Simulation summary

Within HSE06, Bi4B18SeS17 [P-3m1, #164] is found to have a theoretical energy gap of 0.56 eV.
Within derived from the RPA on the spins' coupling (on r2SCAN+U's orbitals), LaMnAsTe [Pmmn, #59] is found to have an E_FM − E_AFM for the lowest antiparallel configuration (RPA) of 248 meV per magnetic atom.
Within DD-r2SCANH, high-cristobalite AlPO4 is found to have a minimum direct energy gap less the fundamental gap with the dielectric-dependent hybrid DD-r²SCANH of 0.00 eV.
Fe3GaAl [R-3m, #166] was studied in r2SCAN, where its crystal density equals 6.43 g/cm³, its E_compound − E_competing phases equals 110 meV/atom, its cohesive energy per atom equals 4.16 eV per atom and its electronic DOS g(E_F) equals 0.47 per eV per atom.
CrNbO5 [P21/m, #11] was studied in r2SCAN+U+rVV10, where its formation enthalpy equals -2.29 eV per atom.
Within r2SCAN+rVV10, YBO3 [R-3c, #167] is found to have a compression modulus of 151 GPa. In the lab, YBO3 (monoclinic pseudo-vaterite, C2/c) shows a bulk modulus of 164 GPa (high-pressure powder XRD).
Mg3FeInN4 [P1, #1] was studied in r2SCAN, where its crystal density equals 4.31 g/cm³, its E_compound − E_competing phases equals 12 meV/atom and its cohesive energy per atom equals 4.05 eV per atom.
NbV5In2 [P-4m2, #115] (double counting: fixed, bands: r2scan, kelvin: 600) was studied in r2SCAN+DMFT at 600 K with a fixed double counting, paramagnetic, where its band gap of the paramagnetic state from DMFT equals 0.0 eV, its DMFT long-time local moment along one axis in the paramagnetic state, maximum over sites equals 0.64 Bohr magnetons and its maximum DMFT instantaneous local moment √⟨m_z²⟩ equals 1.99 Bohr magnetons.
Within r2SCAN+U+rVV10, Ni2W3Cl14 [P-1, #2] is found to have a crystal density of 4.07 g/cm³.
ScCrO4 [I41/amd] was studied in r2SCAN+U, where its largest site-resolved magnetic moment equals 0.81 Bohr magnetons, its saturation magnetization equals 0.17 T and its energy of the lowest non-ferromagnetic order relative to the ferromagnetic state equals 6 meV per magnetic atom.
Ni2WO6 [P-1, #2] was studied in r2SCAN+U, where its formation enthalpy equals -1.49 eV per atom.
BaZn4O5 [Cmc21, #36] was studied in r2SCAN, where its crystal density equals 5.81 g/cm³, its E_compound − E_competing phases equals 55 meV/atom and its cohesive energy per atom equals 4.04 eV per atom.